MgCd2ZnSe4 in P3m1
functional: SevenNet-l3i5 (machine-learned potential)
mean atomic volume: 28 A^3/atom

NiAl5 intermetallic, (110) surface slab, around 8 Å in thickness
functional: PBEsol+SOC
mean density of states in a window of roughly ±0.2 eV centred on E_F: 0.452 states/eV per atom

trigonal nickel gold antimonide (NiAu2Sb6) in P-31m, trigonal
functional: PBEsol+DMFT
largest screened d-shell local moment in the paramagnetic phase: 0.046 μB
largest instantaneous d-shell magnetic moment: 0.968 μB

orthorhombic CaMg5Ag2 intermetallic in Immm, orthorhombic, (010) face, 4.3 Å thick
functional: r²SCAN
mean density of states in a window of roughly ±0.2 eV centred on E_F: 0.766 states/eV per atom

L10 PtCo in P4/mmm, tetragonal
functional: r2SCAN-L
mean density of states in a window of roughly ±0.4 eV centred on E_F: 0.998 states/eV per atom
spin polarisation near the Fermi level: -59.87 %
max. atomic spin moment m_s: 1.931 μB
experimental value: ordered moment = 1.7 μB (for Co, on a powder)

L21 Co2CrGe(110) slab, 4.0 Å thick
functional: HSE06
mean density of states in a window of roughly ±0.2 eV centred on E_F: 0.221 states/eV per atom
spin polarisation near the Fermi level: 25.20 %
max. atomic spin moment m_s: 3.128 μB

cubic RhNi3 intermetallic in Pm-3m, cubic, (111) face, 8.2 Å thick
functional: vdW-DF-cx
calculated energy band gap: 0.0 eV

γ-gallium selenide, Na atom occupying a Ga lattice site (site 1 of 2), sublattice concentration 1/14
functional: HSE06+D3(BJ)
calculated max. energy gap near E_F: 1.016 eV
calculated ε(lowest unoccupied) − ε(highest occupied): 1.016 eV
experimental value: undoped GaSe (R3m): band gap = 2.01 eV (295 K, photoluminescence peak)